Ag₂As₂S₃TeSe₂ [Cm] / DFT (r2SCAN) (remark: doubtful: it includes the strain energy of another functional's geometry) / enthalpy of formation: 0.00 eV atom⁻¹
hexagonal TiB₂ / MS2 (remark: doubtful: it includes the strain energy of another functional's geometry) / enthalpy of formation: -1.06 eV atom⁻¹ [experiment: formation enthalpy -71 kcal/mol (C32, hexagonal)]
CuAsC₂O₆ [R-3] / DFT (PBEsol) / enthalpy of formation: -1.05 eV atom⁻¹
PbHfO₃ (lead hafnium oxide) [Pnma] / DFT (PBEsol) / enthalpy of formation: -2.66 eV atom⁻¹
Ta-Nb-Co compound TaNbCo₆ [P-6m2] / DFT (PBEsol) / enthalpy of formation: -0.25 eV atom⁻¹
TaSnSi8C10 [R3m] / DFT (PBE) (remark: doubtful: it includes the strain energy of another functional's geometry) / enthalpy of formation: -0.02 eV atom⁻¹
Mg₂Pb₂As₃P [R3m] / DFT (PBE) (remark: doubtful: it includes the strain energy of another functional's geometry) / enthalpy of formation: -0.12 eV atom⁻¹
Mg3ZnO4 [Pm-3m] / PBE+D3(BJ) / enthalpy of formation: -2.46 eV atom⁻¹
NbSiC₂ [P3m1] / DFT (LDA) (remark: doubtful: it includes the strain energy of another functional's geometry) / enthalpy of formation: 0.09 eV atom⁻¹
InLiTe (indium lithium telluride) [Pnma] / PET-OMat-S (machine-learned potential) / enthalpy of formation: -0.60 eV atom⁻¹
TaMoP₂Cl₂ [P-6m2] / r2SCAN+rVV10 (remark: doubtful: it includes the strain energy of another functional's geometry) / enthalpy of formation: -0.49 eV atom⁻¹
ScTaPtZn [P4mm] / DFT (PBEsol) / enthalpy of formation: -0.44 eV atom⁻¹
Ni-Cu-Al compound Ni₂Cu₃Al₃ [P4mm] / DFT (PBEsol) / enthalpy of formation: -0.23 eV atom⁻¹
CuAuGe₂ (copper gold germanide) [Pmn2₁] / RPBE (remark: doubtful: it includes the strain energy of another functional's geometry) / enthalpy of formation: 0.13 eV atom⁻¹
Sn₅GeSi₄ [R3m] / DFT (r2SCAN) (remark: doubtful: it includes the strain energy of another functional's geometry) / enthalpy of formation: 0.20 eV atom⁻¹
HfZrO₄ (hafnium zirconium oxide) [Pc] / DFT (PBEsol) / enthalpy of formation: -3.54 eV atom⁻¹
Cs2TiPCl [P-6m2] / DFT (r2SCAN) / enthalpy of formation: -0.98 eV atom⁻¹
LaFeO3 [R-3c] / DFT (PBEsol) / enthalpy of formation: -2.51 eV atom⁻¹ [experiment: LaFeO3 (Pnma): formation enthalpy -1374 kJ/mol (298 K)]
NaBiF₄ (sodium bismuth fluoride) [R-3m] / PBE+D3 / enthalpy of formation: -2.66 eV atom⁻¹
SrSc₂HfO₆ (strontium scandium hafnium oxide) [R32] / MACE-MPA-0 (machine-learned potential) / enthalpy of formation: -3.37 eV atom⁻¹
Sc₂InGaO₆ (scandium indium gallium oxide) [P-3m1] / PW91 (remark: doubtful: it includes the strain energy of another functional's geometry) / enthalpy of formation: -2.51 eV atom⁻¹
BAlPSb [Pmm2] / PET-OMat-S (machine-learned potential) / enthalpy of formation: 0.09 eV atom⁻¹
Pt7Cu [Fm-3m] / PET-OMat-S (machine-learned potential) / enthalpy of formation: -0.07 eV atom⁻¹
Li₄Ti₅Ni₃O₁₆ (lithium titanium nickel oxide) [Cm] / PBE+U / enthalpy of formation: -2.65 eV atom⁻¹